DFT results

Task: estimate the HSE06 result for Mg$_3$Zn$_3$S$_2$Se$_4$ (No. 156).
Answer: electron effective mass 0.18 m_e

Task: estimate the r2SCAN result for TaW$_2$Mo$_{13}$ (No. 123).
Answer: calculated band gap 0.0 eV

Q: What does mBEEF give for tetragonal Mo$_2$B (ε$_{biax}$ = +3% in the (100) plane)?
A: The calculated band gap is 0.0 eV.
As measured, unstrained Mo2B (I4/mcm) has a band gap of 0 eV (a metal, no gap).

Task: estimate the PBEsol result for CaCoNi3O8 (R-3m).
Answer: formation energy -1.3 eV/atom

Q: What does HSE06+D3(BJ) give for C$_8$H$_7$NO$_2$ (No. 4)?
A: The calculated band gap is 3.4 eV.

Q: What does rVV10 give for C$_8$H$_9$NOSe (No. 2) (at 1.5 gigapascals)?
A: The lattice constant a is 5.552 Å, the lattice constant b is 8.084 Å, the lattice constant c is 9.191 Å, the density is 1.930 g/cm³, the mean distance to the nearest neighbour is 1.163 Å and the mean distance from the Se site to its first shell of neighbours is 1.856 Å.

Task: estimate the MACE-MPA-0 (machine-learned potential) result for MnAg2 (Pnma).
Answer: shear modulus (Hill average) 32.61 GPa, Young's modulus (Hill average) 87.31 GPa, Poisson's ratio (Hill average) 0.339, longitudinal speed of sound in a polycrystal 3.911 km/s, transverse speed of sound in a polycrystal 1.931 km/s and elastic Debye temperature 250.3 K

Task: estimate the PBEsol result for BiAlF$_6$ (No. 148).
Answer: volume 14 Å³/atom

Q: What does WC give for Ta (Pm-3n)?
A: The density of states within about 0.2 eV of the Fermi level is 1.056 states/eV per atom.

Task: estimate the r2SCAN+rVV10 result for Sr$_3$TiSiO$_7$ (No. 107).
Answer: electron effective mass 0.61 m_e

Task: estimate the PBEsol result for LaAg$_2$BiS$_4$ (No. 10).
Answer: calculated band gap 0.5 eV

Q: What does WC give for Sr$_2$Pt$_3$Sb$_4$ (No. 115) (remark: doubtful: it includes the strain energy of another functional's geometry)?
A: The formation energy is -0.7 eV/atom.

Task: estimate the r2SCAN result for Pb2HgSnTe4 (R3m, no. 160).
Answer: formation energy -0.3 eV/atom

Q: What does LDA give for C6Al2Cl10N2S4 (P-1) (at 0.5 GPa)?
A: The electron effective mass is 1.70 m_e.

Task: estimate the HSE06 result for CaTi2O5 (P-1).
Answer: calculated smallest direct gap 4.568 eV and median energy of the optical transitions 8.332 eV

Task: estimate the r2SCAN result for La$_3$In$_4$Ge$_2$ (No. 12).
Answer: volume 28 Å³/atom

Task: estimate the HSE06 result for Ru$_3$Mo$_3$Ni$_2$ (No. 99) (remark: without LO-TO splitting).
Answer: highest zone-center phonon 256 cm-1

Q: What does WC give for V$_6$NiSi (No. 200)?
A: The density of states within about 0.2 eV of the Fermi level is 1.767 states/eV per atom.

Q: What does r2SCAN give for CdZrN$_2$ (No. 156)?
A: The hole mass (harmonic mean over directions) is 0.453 m_e, the shear modulus (Hill average) is 60.09 GPa, the Young's modulus (Hill average) is 161.7 GPa, the elastic constant C11 is 315.0 GPa and the elastic constant C12 is 117.6 GPa.

Task: estimate the PET-OMat-S (machine-learned potential) result for LiScPdGe (P4222).
Answer: formation energy -0.5 eV/atom

Task: estimate the PBEsol result for Fe$_3$CuPtNi$_7$ (No. 47).
Answer: lattice constant a 3.527 Å, lattice constant b 3.554 Å, lattice constant c 10.68 Å, density 10.38 g/cm³ and mean distance to the nearest neighbour 2.463 Å

Task: estimate the PET-OMAD-S (machine-learned potential) result for La$_2$InSi$_2$ (No. 12).
Answer: volume 25 Å³/atom

Q: What does HSE06 give for TiWMoCo (Imm2) (+1% uniaxial strain along [010])?
A: The density of states within about 0.2 eV of the Fermi level is 0.567 states/eV per atom, the spin polarisation near the Fermi level is 30.29 %, the largest spin moment on one atom is 1.934 μB, the energy relative to the unstrained cell is 1.168 meV/atom and the uniaxial stress, positive in tension is 2.672 GPa.

Q: What does HSE06 give for Cu$_3$Ag$_3$Sn$_2$Sb$_2$ (No. 6)?
A: The formation energy is 0.1 eV/atom.